- tetragonal WGe$_{2}$ (space group I4/mmm, tetragonal), -1% uniaxial strain along [110]: DFT-r2SCAN lattice constant a 3.308 Å, lattice constant c 8.199 Å, density 12.19 g/cm³, mean distance to the nearest neighbour 2.668 Å, shortest distance from W to its first shell of neighbours 2.680 Å, longest distance from W to its first shell of neighbours 2.768 Å; vs observed: unstrained WGe2 (I4/mmm): a = 3.32, c = 8.192 Å (powder, diffraction); unstrained WGe2 (MoSi2 type, I4/mmm): density 12.1 g/cm³ (X-ray density, Ge-rich limit of homogeneity range, X-ray powder diffraction)
- tetragonal Al$_{2}$GaN$_{3}$ (space group I$\bar{4}$m2, tetragonal), -1.5% uniaxial strain along [001]: DFT-r2SCAN lattice constant a 3.141 Å, lattice constant c 13.01 Å, density 4.288 g/cm³, mean distance to the nearest neighbour 1.898 Å, shortest distance from Al to its first shell of neighbours 1.887 Å, longest distance from Al to its first shell of neighbours 1.894 Å
- trigonal Mo$_{2}$WSe$_{2}$Te$_{4}$ (space group P3m1, trigonal), -1% biaxial strain in the (0001) plane: r2SCAN+rVV10 lattice constant a 3.417 Å, lattice constant c 21.58 Å, density 7.947 g/cm³, mean distance to the nearest neighbour 2.652 Å, shortest distance from Te to its first shell of neighbours 2.699 Å, longest distance from Te to its first shell of neighbours 2.700 Å
- trigonal ordered Mg$_{0.25}$Cd$_{0.75}$S$_{0.25}$Te$_{0.75}$ (space group P3m1, trigonal): DFT-HSE06 lattice constant a 4.492 Å, lattice constant c 14.70 Å, density 5.019 g/cm³, mean distance to the nearest neighbour 2.715 Å
- tetragonal ordered Cs$_{0.5}$Rb$_{0.5}$CdP (space group P4mm, tetragonal): DFT-HSE06 lattice constant a 4.542 Å, lattice constant c 8.511 Å, density 4.778 g/cm³, mean distance to the nearest neighbour 2.992 Å, shortest distance from P to its first shell of neighbours 2.728 Å, longest distance from P to its first shell of neighbours 2.743 Å
- Ir2PtNi (space group I-4m2): DFT-r2SCAN lattice constant a 3.786 Å, lattice constant c 7.585 Å, density 19.49 g/cm³, mean distance to the nearest neighbour 2.677 Å, shortest distance from Ni to its first shell of neighbours 2.677 Å, longest distance from Ni to its first shell of neighbours 2.680 Å
- chalcopyrite AlAgS$_{2}$ (space group I$\bar{4}$2d, tetragonal): DFT-r2SCAN lattice constant a 5.730 Å, lattice constant c 10.35 Å, density 3.891 g/cm³, mean distance to the nearest neighbour 2.336 Å, shortest distance from Ag to another atom 2.566 Å; vs observed: a = 5.707, c = 10.28 Å (chalcopyrite, 298 K), density 3.93 g/cm³ (chalcopyrite, 298 K)
- orthorhombic AlB$_{2}$N$_{3}$ (space group Imm2, orthorhombic), at 10 GPa: DFT-r2SCAN lattice constant a 2.693 Å, lattice constant b 8.099 Å, lattice constant c 3.876 Å, density 3.560 g/cm³, mean distance to the nearest neighbour 1.601 Å, shortest distance from B to its first shell of neighbours 1.557 Å
- tetragonal SnGe$_{5}$ (space group P$\bar{4}$m2, tetragonal): DFT-r2SCAN lattice constant a 4.122 Å, lattice constant c 17.51 Å, density 5.380 g/cm³, mean distance to the nearest neighbour 2.514 Å
- hexagonal MoW$_{4}$NbC$_{6}$ (space group P$\bar{6}$m2, hexagonal): DFT-r2SCAN lattice constant a 2.931 Å, lattice constant c 17.05 Å, density 13.04 g/cm³, mean distance to the nearest neighbour 2.195 Å
- monoclinic AgP$_{2}$ (space group P2$_{1}$/c, monoclinic): DFT-r2SCAN lattice constant a 6.212 Å, lattice constant b 5.084 Å, lattice constant c 7.843 Å, density 4.961 g/cm³, mean distance to the nearest neighbour 2.298 Å, β of the conventional cell 113.4 °; vs observed: a = 6.217, b = 5.059, c = 7.806 Å (on the paper's own axes), density 5.01 g/cm³
- orthorhombic Al$_{2}$PAsO$_{8}$ (space group Cmmm, orthorhombic): DFT-HSE06 lattice constant a 5.881 Å, lattice constant b 6.271 Å, lattice constant c 5.489 Å, density 4.722 g/cm³, mean distance to the nearest neighbour 1.747 Å, shortest distance from P to its first shell of neighbours 1.687 Å